With DFT (PBEsol), we obtain for orthorhombic TiMo3WC5 (Amm2) an average volume per atom of 10.3 Å³ per atom.

Calculations on tetragonal Zr5Te4 (I4/m) (+3% uniaxial strain along [100]) with DFT (PBEsol) yield an average volume per atom of 24.6 Å³ per atom. Experiment gives unstrained Zr5Te4 (I4/m) a volume of 24.74 Å³/atom (293 K, diffraction).

With PET-MAD-S 1.6 (machine-learned potential), we obtain for rhombohedral CuCo2Hf4 (R-3m) (-2.4% uniaxial strain along [0001]) an average volume per atom of 17.2 Å³ per atom.

Calculations on Ga4PAs3 (Amm2) with PET-OMAD-S+D3(BJ) (machine-learned potential) yield an average volume per atom of 21.4 Å³ per atom.

Calculations on Ni9AlSn2 (P4/mmm) with DFT (PBEsol) yield an average volume per atom of 11.9 Å³ per atom.

With PET-OMAD-S (machine-learned potential), we obtain for cubic ReSTe (F-43m) (-3% uniaxial strain along [110]) an average volume per atom of 20.8 Å³ per atom. Experimentally, unstrained ReSTe (F-43m) has a volume of 21.11 Å³/atom (296 K, diffraction).

With DFT (PBEsol), we obtain for monoclinic HfGeN2O (Cc) an average volume per atom of 17.0 Å³ per atom.

Calculations on tetragonal PtCoLaSi2 (P4/nmm) (spins alternating (100) planes) with DFT (PBEsol) yield an average volume per atom of 16.8 Å³ per atom.

With DFT (PBEsol), we obtain for rhombohedral ZnRh3Ca2 (R-3m) (+2% uniaxial strain along [0001]) an average volume per atom of 17.5 Å³ per atom.

With r2SCAN meta-GGA, we obtain for Fe5Sn (C2/m) (no spin) an average volume per atom of 11.6 Å³ per atom.

With SevenNet-l3i5 (machine-learned potential), we obtain for hexagonal SiO2 (P6_322) (-0.8% uniaxial strain along [11-20]) an average volume per atom of 16.1 Å³ per atom. As measured, unstrained SiO2 (P3221) has a volume of 12.55 Å³/atom (diffraction).

With AM05, we obtain for CaO (Pm-3m) an average volume per atom of 12.2 Å³ per atom. In experiments on CaO (Fm-3m), the volume is 13.95 Å³/atom (298 K, diffraction).

Calculations on CsCl-type InPd (+3.6% biaxial strain in the (110) plane) with SCAN yield an average volume per atom of 17.8 Å³ per atom.

Calculations on rhombohedral SnGeTe2 (R-3m) with DFT (PBEsol) yield an average volume per atom of 28.3 Å³ per atom.

With HSE06+D3, we obtain for orthorhombic TiCl2 (Fmm2) (-0.5% biaxial strain in the (010) plane) an average volume per atom of 19.0 Å³ per atom.

With r²SCAN+rVV10, we obtain for trigonal PtNbSe2Te2 (P-3m1) an average volume per atom of 24.4 Å³ per atom.